First-principles data

double perovskite Ba2NiMoO6 | PBEsol+U | maximum local spin moment 1.791 Bohr magnetons; vs measured: ordered moment 2.04 μB (for Ni, by neutron diffraction, on a powder)
CsCrTe2 (space group R3m) | MS-B86bl | maximum local spin moment 3.289 Bohr magnetons
niobium diarsenide (space group C2/m), substitutional Cr on the Nb site, dopant: Cr, 16.7% | r2SCAN+SOC | maximum local spin moment 2.399 Bohr magnetons | maximum absolute local orbital moment 0.011 Bohr magnetons
orthorhombic lanthanum tantalate, substitutional Mo on the La site, 1-in-4 replacement | DFT (PBEsol) (remark: doubtful: differences from other cells or methods may come from unequal k-meshes, smearings or other settings) | maximum local spin moment 1.691 Bohr magnetons
YCrPt6 (space group P4/mmm) | hybrid DFT (HSE06) | maximum local spin moment 3.465 Bohr magnetons
Ba2FeBiO6 (space group Fm-3m), (110) slab, d_slab = 8.7 Å | r2SCAN+rVV10 (remark: not the ground state) | maximum local spin moment 3.970 Bohr magnetons
Ca6MoO8 (space group Fm-3m) | hybrid DFT (HSE06) | maximum local spin moment 1.626 Bohr magnetons
Co2TeO3Cl2 (space group P21/m), 2D form, 1 layer thick | HISS | maximum local spin moment 2.692 Bohr magnetons